First-principles data

DFT-r2SCAN gives rhombohedral Y₃ScP₄ (space group R-3m, rhombohedral) a volume of 21.9 Å³ per atom.

DFT-r2SCAN predicts that tetragonal WGa₉ (space group P4/nmm, tetragonal) has a theoretical band gap of 0.00 eV.

DFT-r2SCAN gives La2Zn2BN3 (space group Immm) a volume of 16.4 Å³ per atom.

r2SCAN+rVV10 gives Cu2MgMn3O8 (space group P4332) a density of 5.30 g/cm³, an energy above competing phases of -22 meV/atom and a cohesive energy of 5.02 eV/atom.

DFT-r2SCAN predicts that monoclinic MgInZrN₃ (space group Pm, monoclinic) has an energy of formation of -1.01 eV per atom.

r2SCAN+U gives monoclinic InTi₂RuO₅ (space group P2₁/m, monoclinic) a density of 5.44 g/cm³, an energy above competing phases of 107 meV/atom and a states at Fermi level of 0.14 per eV per atom.

r2SCAN+U predicts that monoclinic MgMnScO₄ (space group C2/c, monoclinic) has a volume of 11.4 Å³ per atom.

DFT-r2SCAN predicts that orthorhombic Y₂Ti₂Si₃ (space group Pnma, orthorhombic) has a largest atomic moment of 1.12 μB, a magnetisation of 0.00 T, a size of the spin polarisation at Fermi level of 0.00 % and a lead of parallel spins over the best other order of -29 meV per magnetic atom.

r2SCAN+rVV10 predicts that trigonal Mg₅As₂Te₂ (space group P-3m1, trigonal) has a bulk modulus of 31 GPa.

r2SCAN+rVV10 gives rhombohedral Li₄BaTe₃ (space group R-3m, rhombohedral) an energy of formation of -1.40 eV per atom.

r2SCAN+rVV10 predicts that trigonal PtWSe₄ (space group P-3m1, trigonal) has a volume of 24.2 Å³ per atom.

DFT-HSE06 predicts that cubic Ba₃Sc₂Ir₂O₁₂ (space group Pn-3m, cubic) has a theoretical band gap of 1.22 eV.

DFT-HSE06 predicts that orthorhombic Sr₅GeP₂ (space group Pnma, orthorhombic) has a net moment of 0.00 μB per atom.

DFT-r2SCAN predicts that monoclinic Mn₂NF (space group C2/m, monoclinic) has a volume of 11.7 Å³ per atom.

r2SCAN+rVV10 predicts that FePb2Sb (space group I4/mmm) has a volume of 25.5 Å³ per atom.

DFT-r2SCAN predicts that CoNi2Ge2 (space group Pmma) has a volume of 12.3 Å³ per atom.

r2SCAN+rVV10 predicts that tetragonal ScSbN (space group P4/nmm, tetragonal) has a net moment of 0.00 μB per atom.

DFT-r2SCAN gives triclinic Sc₃Sn₄B (space group P-1, triclinic) a density of 6.13 g/cm³, an energy above competing phases of 85 meV/atom, a cohesive energy of 4.44 eV/atom and a states at Fermi level of 0.59 per eV per atom.

r2SCAN+rVV10 predicts that Fe3TaSe5 (space group Pm) has a largest atomic moment of 3.03 μB, a magnetisation of 0.00 T, a size of the spin polarisation at Fermi level of 0.00 % and a lead of parallel spins over the best other order of -233 meV per magnetic atom.

the RPA on formation and cohesion (on r2SCAN's orbitals) gives TiTa2VCr5 (space group R-3m) (remark: from hcp Ti) a formation energy by the RPA of -0.13 eV per atom.

DFT-r2SCAN predicts that MgCoNi (space group Imma) has a largest atomic moment of 1.86 μB, a magnetisation of 0.61 T, a size of the spin polarisation at Fermi level of 39 % and a lead of parallel spins over the best other order of 25 meV per magnetic atom.

DFT-r2SCAN predicts that trigonal InB (space group P-3m1, trigonal) has a volume of 18.0 Å³ per atom.

r2SCAN+rVV10 gives monoclinic BiVSiO₆ (space group P2₁/c, monoclinic) a volume of 13.1 Å³ per atom.

r2SCAN+U predicts that triclinic NiCr₂ZrO₆ (space group P-1, triclinic) has a net moment of 0.00 μB per atom.

r2SCANh predicts that tetragonal CoAsO₄ (space group I4₁md, tetragonal) has a volume of 8.8 Å³ per atom.

DFT-r2SCAN predicts that cubic LaMo₄Sb₁₂ (space group Im-3, cubic) has a shear modulus of 35 GPa and a Young's modulus of 92 GPa.

r2SCAN+rVV10 gives orthorhombic CrMnAsF (space group Pmmn, orthorhombic) a density of 5.83 g/cm³, an energy above competing phases of 108 meV/atom, a cohesive energy of 4.00 eV/atom and a states at Fermi level of 0.30 per eV per atom.

r2SCAN+rVV10 predicts that trigonal InSnBSe₅ (space group P3, trigonal) has a density of 5.56 g/cm³, an energy above competing phases of 44 meV/atom and a cohesive energy of 3.63 eV/atom.

G₀W₀@HSE06 gives tetragonal CaCdO₂ (space group P4/mmm, tetragonal) a least direct gap by G0W0 from HSE06 of 3.53 eV and an excess of the least direct gap over the band gap by G0W0 from HSE06 of 1.09 eV. Experimentally, Cd0.5Ca0.5O (alloy, Fm-3m) has an optical gap of 2.83 eV.

r2SCAN+rVV10 predicts that Cu2CSe3 (space group P1) has a density of 5.39 g/cm³, an energy above competing phases of 83 meV/atom, a cohesive energy of 4.07 eV/atom and a states at Fermi level of 0.32 per eV per atom.

DFT-r2SCAN gives trigonal Ag₃GaSiO₅ (space group P-3m1, trigonal) a net moment of 0.00 μB per atom.

DFT-r2SCAN predicts that anhydrite (CaSO₄) has a theoretical least direct gap of 7.42 eV.